crystal; space group; case; functional; remark; calculated minimum vertical band gap [eV]; expt.
ordered Cd0.8Hg0.2Te(100) slab; I-4m2, no. 119; 9.2 Å film; HSE12s; -; 1.931; bulk Cd0.8Hg0.2Te (alloy, F-43m): band gap 1.05 eV (300 K, optical transmission)
SrMgZn2F8; Cmmm; (010) surface, 10.6 Å film; HISS; -; 7.670; -
Ba2ThAg2Se5; C2/m; (100) surface, 12.7 Å film; HSE03; -; 1.831; -
MgCdZnSe3; P3m1, no. 156; -; hybrid DFT (HSE06); -; 2.040; -
SrMgSn(010) slab; Pnma, no. 62; 9.7 Å film; hybrid DFT (HSE06); -; 0.409; -
MgY2Te4(010) slab; C2/m, no. 12; 6.4 Å film; hybrid DFT (HSE06); -; 2.128; -
HfAuN; R-3m; (10-11) surface, 12.1 Å film; vdW-DF-C09; doubtful: the cells may differ in a second way, such as a distortion that only some of them made, so their differences needn't come from the stated change; 0.484; -
Cd2Zn3S2Se3(11-20) slab; R3m, no. 160; 4.0 Å film; DFT (r2SCAN); -; 2.684; -